Calculated properties

r2SCAN meta-GGA gives BeCu2GeSe4 (#121) an atomic volume of 20.3 A^3/atom.
r2SCAN meta-GGA gives HoMo6S8 (R-3) an atomic volume of 18.1 A^3/atom. In the lab, HoMo6S8 (R-3) shows a volume of 17.87 Å³/atom (diffraction).
r2SCAN meta-GGA gives NiYSrSe3 (#12) an atomic volume of 24.3 A^3/atom.
r²SCAN+rVV10 gives TlNaRb2Cl6 (#14) an atomic volume of 28.3 A^3/atom.
r2SCAN meta-GGA gives Pd8Ga (I4/mmm) an atomic volume of 14.8 A^3/atom.
r²SCAN+rVV10 gives U2CeTl3Se6 (#12) an atomic volume of 30.4 A^3/atom.
r2SCAN meta-GGA predicts that MgZr2Nb (C2/m) has an atomic volume of 21.7 A^3/atom.
r2SCAN meta-GGA gives InLaSr (#62) an atomic volume of 35.0 A^3/atom.